| compound | symmetry | case | functional | remark | result | observed |
|---|---|---|---|---|---|---|
| CrPb₂ | P6₂22, no. 180 | - | DFT-PBEsol | not the ground state | DOS near EF (about ±0.2 eV) 0.626 states/eV per atom; DOS spin polarization near EF -3.58 %; largest local spin magnetic moment μ_spin 4.065 μ_B | - |
| BaMg4Pb2Si | P4/mmm | - | DFT-HSE06 | - | cell volume per atom 27.1 Å³/atom | - |
| Ta₂GaC | R3m, no. 160 | - | DFT-r2SCAN | - | DOS near EF (about ±0.2 eV) 0.327 states/eV per atom; average band velocity magnitude at EF 5.785 10⁵ m/s; Drude plasma energy ħω_p averaged over directions 5.122 eV; in-plane Drude plasma frequency 6.005 eV; intraband plasma energy for polarisation parallel to the c axis 2.563 eV; ρ0λ averaged over transport directions 13.09 10⁻¹⁶ Ω m² | - |
| Zr4AuGe | I422 | - | DFT-HSE06 | - | heat of formation -0.55 eV atom⁻¹ | - |
| Cd₃Hg₂S₄Te | Imm2, no. 44 | - | r²SCAN+D4 | doubtful | harmonic mean of the directional hole effective masses 0.164 m₀ | - |
| CaMnSiCO₆ | R3, no. 146 | - | r²SCAN+rVV10 | - | net magnetization 0.50 Bohr magnetons per atom | - |
| C₃IN | P2₁/m, no. 11 | - | DFT (LDA) | - | calculated smallest direct gap 3.217 eV | - |
| PbMgCd₂TeSSe₂ | P1, no. 1 | - | DFT-r2SCAN | - | electron effective mass m* 0.31 m₀ | - |
| Y2MnV3Al4C2 | Fmmm | - | DFT-r2SCAN | not the ground state | heat of formation -0.41 eV atom⁻¹ | - |
| B₄PAsSb₂ | R3m, no. 160 | - | r²SCAN0 | - | calculated smallest direct gap 2.822 eV | - |
| HfScTa₄ | F4̄3m, no. 216 | - | DFT-HSE06 | - | cell volume per atom 20.3 Å³/atom | - |
| ScMoSnN | P-6m2 | - | HISS | - | calculated energy band gap 0.00 eV | - |
| In₄GaAsSb₄ | R3m, no. 160 | - | DFT-HSE06 | - | cell volume per atom 32.5 Å³/atom | - |
| Sr₂Fe₂OS₂Cl₂ | I4/mmm, no. 139 | -1% [001] uniaxial strain | DFT-PBEsol | - | cell volume per atom 18.4 Å³/atom | - |
| scheelite-type BaWO₄ | - | under 1.5 GPa | HSE03+SOC | - | calculated smallest direct gap 6.075 eV | - |
| Ta₃Cu₂ | I4/mmm, no. 139 | - | HSE12s | - | cell volume per atom 15.8 Å³/atom | - |
| Ga₂Al₂AsP₂Sb | Cmm2, no. 35 | - | DFT-HSE06 | - | calculated density 4.066 g cm⁻³; average nearest-neighbor distance 2.437 Å; unit-cell parameter a 8.048 Å; b 8.052 Å; length of lattice vector c 5.697 Å; average distance between As and its 4 nearest neighbours 2.471 Å | - |
| LaYV₂O₈ | I4̄, no. 82 | biaxial ε∥ = -2%, (100) plane | SevenNet-0 (machine-learned potential) | - | strain energy Es 5.431 meV/atom; average in-plane normal stress (+ tensile, − compressive) -3.375 GPa | - |
| BeGaAlTe4 | I-4 | +1.6% biaxial strain in the (001) plane, other dimensions held | DFT-HSE06 | without LO-TO splitting | highest phonon wavenumber at q = 0 (without LO–TO splitting) 440 cm⁻¹ | - |
| Ag₃SbO₄ | P4̄3n, no. 218 | - | DFT-r2SCAN | without LO-TO splitting | highest phonon wavenumber at q = 0 (without LO–TO splitting) 676 cm⁻¹ | - |
| Sr₃Y₂O₆ | I4/mmm, no. 139 | - | r²SCAN+D3(BJ)-ATM | - | average high-frequency dielectric constant 3.620; directionally averaged long-wavelength refractive index 1.903; extraordinary minus ordinary refractive index 0.034 | - |
| Mg2AlSn | I4/mmm | - | DFT-r2SCAN | - | basal-plane ρλ 8.038 10⁻¹⁶ Ω m²; c-axis resistivity scaling figure of merit (ρ0λ) 9.854 10⁻¹⁶ Ω m² | - |
| SrGe2Cl6 | C2/m | - | r²SCAN+rVV10 | - | mean Cl-site bond distance (CN = 3) 2.792 Å | - |
| Mg₄Zn₄S₇Se | P3m1, no. 156 | - | DFT-r2SCAN | without LO-TO splitting | highest phonon wavenumber at q = 0 (without LO–TO splitting) 412 cm⁻¹ | - |
| TlGaSSe | P6₃mc, no. 186 | (0001) biaxial strain, ε∥ = +3.6%, ε⊥ = 0 | r²SCAN+D3(BJ) | - | strain energy Es 19.13 meV/atom; average in-plane normal stress (+ tensile, − compressive) 3.029 GPa | - |
| Cd7S5Te2 | R3m | - | PET-MAD-S 1.6 (machine-learned potential) | - | lowest zone-centre optic mode frequency (negative when imaginary) 19.26 cm⁻¹; directionally averaged lattice thermal conductivity κL at room temperature 3.815 W/m-K; κL perpendicular to c at room temperature 4.178 W/m-K; c-axis κ_lat at room temperature 3.089 W/m-K; average lattice thermal conductivity of the isotopically pure crystal at room temperature 3.896 W/m-K | - |
| Mo3P | Pm-3n | on the lattice of V3P | r²SCAN+SOC | - | DOS near EF (about ±0.2 eV) 0.443 states/eV per atom | - |
| L12 Ni3Fe | Pm-3m | -2% uniaxial strain along [110] | DFT-HSE06 | - | cell volume per atom 11.1 Å³/atom | unstrained Ni3Fe (Pm-3m): volume = 11.14 Å³/atom (diffraction) |
| 4H-ZnS | - | under uniaxial strain of +1.6% in the [0001] direction, other dimensions fixed | PET-OMAD-S (machine-learned potential) | - | strain energy Es 2.149 meV/atom; σ (uniaxial, tension positive) 2.226 GPa | - |
| GaAl₂PSb₂ | P3m1, no. 156 | biaxial ε∥ = +3.6%, (0001) plane | DFT-r2SCAN | - | lowest zone-centre optic mode frequency (negative when imaginary) 50.76 cm⁻¹ | - |
| AgCdGaTe₃ | P1, no. 1 | - | SOGGA | - | cell volume per atom 30.9 Å³/atom | - |
| K₂ThSnS₄ | P2/m, no. 10 | - | DFT-PBEsol | - | cell volume per atom 27.3 Å³/atom | - |